| Crystal | Symmetry | Case | Method | Result | measured |
|---|---|---|---|---|---|
| ordered Sn<sub>0.5</sub>Si<sub>0.5</sub>O<sub>2</sub> | Cmmm, orthorhombic | - | DFT (PBE) | calculated band gap 1.79 eV | - |
| W<sub>3</sub>Sc<sub>3</sub>Sb<sub>2</sub> | Amm2, orthorhombic | 2 GPa | optB88-vdW | density of states within about 0.2 eV of the Fermi level 0.848 states/eV per atom | - |
| PbZnSTe | P4/mmm | at 1.5 GPa | r2SCAN meta-GGA | volume 25.0 Å³ per atom | - |
| SnC2O6 | C2 | - | DFT (PBEsol) | mean distance from the C site to its 4 nearest neighbours 1.396 Å | - |
| PbCd2SeTe2 | Imm2 | - | SevenNet-0 (machine-learned potential) | lowest optical phonon at the zone centre (negative if imaginary) 27.92 cm⁻¹ | - |
| HfZr<sub>6</sub>GeO<sub>16</sub> | C2, monoclinic | - | DFT (PBEsol) | hole mass (harmonic mean over directions) 2.132 m_e | - |
| PtFeLaGe<sub>2</sub> | I-4m2, tetragonal | under biaxial strain of -3% in the (001) plane | DFT (PBE) | volume 18.7 Å³ per atom | - |
| BaSrZr2O6 | P4/mmm | - | DFT-LDA | volume 13.9 Å³ per atom | - |
| ordered Cd<sub>0.5</sub>Zn<sub>0.5</sub>S | P3m1, trigonal | - | HSE06@PBE | calculated smallest direct gap 2.379 eV | - |
| cubic TiSrO<sub>3</sub> | Pm-3m, cubic | uniaxially strained by +1.6% along [110], zero transverse strain | GW (G0W0 from PBE) | calculated band gap 3.22 eV | unstrained TiSrO3 (Pm-3m): band gap = 3.2 eV (298 K) |
| MnP-type NiSi | Pnma, orthorhombic | under biaxial strain of -3% in the (010) plane | DFT (PBEsol) | volume 11.5 Å³ per atom | unstrained NiSi (Pnma): volume = 12.10 Å³/atom (diffraction) |
| TiTa<sub>7</sub>C<sub>8</sub> | Pmmm, orthorhombic | under biaxial strain of -0.8% in the (001) plane | DFT (PBE) | volume 11.0 Å³ per atom | - |
| ordered Sc<sub>0.8</sub>In<sub>0.2</sub>N | I4/m, tetragonal | under biaxial strain of +1% in the (001) plane | DFT (PBEsol) | calculated smallest direct gap 1.536 eV | - |
| In | I4/mmm | - | DFT (PBE) | density of states within about 0.2 eV of the Fermi level 0.470 states/eV per atom; mean Fermi velocity 14.32 10⁵ m/s; Drude plasma energy (mean over directions) 10.04 eV; Drude plasma energy (in the basal plane) 10.13 eV; Drude plasma energy (along c) 9.857 eV; resistivity times mean free path, ρλ (mean over directions) 7.510 10⁻¹⁶ Ω m² | plasma energy = 10.9 eV (unrestricted Drude plus two-Lorentz fit) |
| hcp Pd | - | under biaxial strain of -2% in the (10-10) plane | DFT (PBEsol) | density of states within about 0.2 eV of the Fermi level 2.299 states/eV per atom; energy relative to the unstrained cell 8.022 meV/atom; mean in-plane stress, positive in tension -4.379 GPa | - |
| Fe<sub>7</sub>MnB<sub>4</sub> | Cmm2, orthorhombic | - | PET-OMat-S (machine-learned potential) | volume 9.1 Å³ per atom | - |